Calculated properties

Calculations on anatase-type ZrO2 with r2SCAN meta-GGA yield a volume of 14.4 Å³/atom. In the lab, ZrO2 (P21/c) shows a volume of 11.70 Å³/atom (diffraction).
Calculations on Ni3In2Bi2 (C2/m) with SevenNet-0 (machine-learned potential) yield a volume of 19.7 Å³/atom.
Calculations on 3R-MoSSe (R3m) (-2% biaxial strain in the (0001) plane) with optB88-vdW yield a volume of 19.3 Å³/atom.
With DFT (PBE), we obtain for NaHgP (P4/nmm) a volume of 22.5 Å³/atom.
With MACE-MPA-0 (machine-learned potential), we obtain for hexagonal CuS a volume of 17.1 Å³/atom. In the lab, it shows a volume of 16.96 Å³/atom (295 K, diffraction).
With rigid-ion Morse (force field), we obtain for Mg5Zn2O7 (I4/mmm) (+1.2% strain applied along the [001] axis) a volume of 9.4 Å³/atom.
With PET-OMat-S (machine-learned potential), we obtain for CsLiCoF4 (P4/mmm) (remark: not the ground state) a volume of 17.2 Å³/atom.
Calculations on GeS2 (Ibam) with PET-OMAD-S+D3(BJ) (machine-learned potential) (remark: doubtful: it relaxed to a cell whose proportions differ from the given one's by over 8%) yield a volume of 23.3 Å³/atom. When GeS2 (I-42d) is measured, the volume is 22.88 Å³/atom (diffraction).